molybdenum (Im-3m), (110) surface, 15.7 Å film
functional: DFT-PBE
electron work function: 4.57 eV
measured: work function = 4.95 eV ((110) face)

NiCuAl (P3m1), (11-20) surface, 8.0 Å film
functional: DFT-PBE
remark: doubtful: it includes the strain energy of another functional's geometry
surface energy γ: 1.56 J m⁻²

hafnium titanate (P21/m)
functional: LAK
remark: doubtful: it includes the strain energy of another functional's geometry
enthalpy of formation: -3.59 eV/atom
measured: HfTiO4 (orthorhombic alpha-PbO2 type, disordered, Pbcn): formation enthalpy = -2034 kJ/mol (powder, 298 K, oxide-melt solution calorimetry with tabulated oxide enthalpies)

MgCdSe2 (P3m1)
functional: DFT-PBEsol
lattice constant a: 4.266 angstrom
cell parameter along the c axis: 13.81 angstrom
calculated density: 4.497 g cm⁻³
mean nearest-neighbour distance: 2.595 angstrom
shortest interatomic distance d_min: 2.573 angstrom

Ga3AlN4 (Cm), (010) surface, 7.9 Å film
functional: HSE06@PBE
computed direct band gap: 3.341 eV
measured: Ga3AlN4 (alloy, P63mc): band gap = 3.95 eV (film, 106 nm, 300 K, spectroscopic ellipsometry)

ZrGe2Si3N8 (C2/m)
functional: DFT-PBE
remark: doubtful
hole eff. mass (directional harmonic avg.): 0.890 m₀

GaS, As substituting for S in a sheet, 1 in 18
functional: DFT-PBEsol
remark: doubtful
net μ_spin per cell: 1 μB

Co3Al (Pm-3m), (111) surface, 8.1 Å film
functional: DFT-PBEsol
net spin moment: 1.06 μB/atom